When KAlSiO4 (P31c) is measured, the volume is 14.32 Å³/atom (diffraction). r2SCAN predicts that KAlSiO4 in P31c has a volume of 14 Å³/atom.

r2SCAN+rVV10 gives WOSF in C2 a formation energy of -1.9 eV/atom.

PBEsol gives LuPtAu in I4mm a formation energy of -0.9 eV/atom.

Measurements on CoTe2 (Pnnm) find a volume of 21.60 Å³/atom (diffraction). r2SCAN predicts that CoTe2 in P-3m1 has a volume of 23 Å³/atom.

r2SCAN+rVV10 gives VO(AsO4) in P4/n a hole mass in the heaviest direction of 4.75 mₑ, a holes' distance to the next band at their edge of 0.69 eV, an electrons' least distance to the next band, among the states near their edge of 0.00 eV, a holes' least distance to the next band, among the states near their edge of 0.00 eV and a mean electron mass within the layers of 7.89 mₑ.

r2SCAN predicts that Ca7ZnTi8O24 in R3 has a net magnetic moment of 0.0 μB/atom.

r2SCAN gives ordered CoAs0.75P2.25 in R3 a density of 5.13 g/cm³, an energy above competing phases of 22 meV/atom and a cohesive energy of 4.06 eV/atom.

r2SCAN gives Ca2MgCd2 in P4/mbm a net magnetic moment of 0.0 μB/atom.

r2SCAN+rVV10 gives Na2AgAsCl6 in R3 a lowest optical vibration at Γ of 57 cm⁻¹ and a highest vibration at Γ, with the longitudinal shift of 284 cm⁻¹.

r2SCAN+rVV10 gives YScIn2Sn4 in I4/mmm a net magnetic moment of 0.0 μB/atom.

derived from HSE06 and from r2SCAN's bands with HSE06's correction to the gap (with spin-orbit coupling) gives Cs2TlAsO3 in R3m (temperature: 300, carriers: holes, doping: 19) a calculated band gap with spin-orbit coupling of 2.18 eV.

r2SCAN+rVV10 predicts that Bi3SbBrCl3 in C2/m has a calculated band gap of 0.6 eV.

Experiment gives CdInGaS4 (phase not stated) a band gap of 2.58 eV (single crystal, 20 K, indirect, optical absorption edge). r2SCAN+rVV10 gives CdInGaS4 in R3m a calculated band gap of 0.8 eV.

r2SCAN predicts that CsCu3TiSe4 in P2_1/m has a formation energy of -0.9 eV/atom.

a learned potential, quasi-harmonic to first order, on a structure that the potential relaxed and DFT didn't gives YCoB4 in Pbam a mean linear thermal expansion at 300 K by a learned potential of 6.6 10⁻⁶/K, a mean linear thermal expansion from 300 to 1000 K by a learned potential of 8.5 10⁻⁶/K, a mean Grüneisen parameter at 300 K by a learned potential of 1.41, a thermal pressure coefficient at 300 K by a learned potential of 4.03 MPa/K, a thermal expansion along a at 300 K by a learned potential of 4.7 10⁻⁶/K and a thermal expansion along b at 300 K by a learned potential of 4.8 10⁻⁶/K.

r2SCAN, of the electrons alone, at long wavelengths predicts that CsTlI2F4 in R-3m has a refractive index of 1.815 and a birefringence of 0.086.